DFT results

- TiVS₄ in P3̄m1, -0.8% equibiaxial strain in (0001): LDA computed band gap Eg 0.0 eV
- ordered Si₀.₅Ge₀.₅ in Pmma, +1% biaxial strain in (001), no Poisson relaxation: Tersoff (force field) (remark: without LO-TO splitting) highest optical phonon frequency at Γ 497 cm-1; vs expt.: Si0.5Ge0.5 (diamond-type random alloy, Fd-3m): highest zone-centre phonon = 490 cm⁻¹ (film, 300 K, Raman scattering)
- MgZnGe2O6 in C2/c: r²SCAN average volume per atom 11 Å3/atom
- LaLu₂AlO₆ in P3m1: LAK average electron effective mass 0.52 m_e